crystal & space group & experiment & theory & volume [Å³ per atom] \\
\hline
Li$_2$FeCrO$_4$ & Imma & - & PBE & 9.0 \\
LiCuF4 & P21/c & - & r2SCAN+rVV10 & 10.5 \\
LiPd$_3$ & Cmmm & - & PBEsol & 14.0 \\
Ca2RuO3Cl & Cmcm & - & r2SCAN+rVV10 & 15.0 \\
cubic Laves phase ZrNi$_2$ & - & volume = 13.84 Å³/atom (diffraction) & PBE & 14.1 \\
YBeAl & P6$_3$/mmc & - & r2SCAN & 19.1 \\
Be$_3$MoN$_3$ & P6$_3$/mmc & - & r2SCAN & 7.7 \\
CaAg & Pm-3m & CaAg (Cmcm): volume = 27.22 Å³/atom (diffraction) & r2SCAN & 25.0 \\
Sr$_2$MnGaO$_5$ & Ima2 & volume = 13.32 Å³/atom (diffraction) & r2SCAN+U & 13.3 \\
lithium manganese(III) oxide (LiMnO$_2$) & I$\bar{4}$2d & LiMnO2 (Pmmn): volume = 9.24 Å³/atom (diffraction) & r2SCAN+U & 10.0 \\
Ti$_2$VMnOs$_4$ & I4/mmm & - & r2SCAN & 14.1 \\
AuGaBi & Cmce & - & r2SCAN & 23.4 \\